Calculated properties

alpha-tin(II) selenide, sheet, layer count 3 by LDA → calculated smallest direct gap 1.063 eV; vs experimental value: bulk SnSe (orthorhombic layered Pmcn, Pnma): smallest direct gap 1.05 eV (300 K, polarised white-light reflection/transmission)
BaIn6Al2 (P4/mmm) by MACE-MPA-0 (machine-learned potential) (remark: doubtful: it relaxed to a cell whose proportions differ from the given one's by over 8%) → shear modulus (Hill average) 4.46 GPa, Young's modulus (Hill average) 12.82 GPa, elastic constant C11 45.66 GPa, elastic constant C12 27.79 GPa, elastic constant C13 30.40 GPa, elastic constant C33 43.68 GPa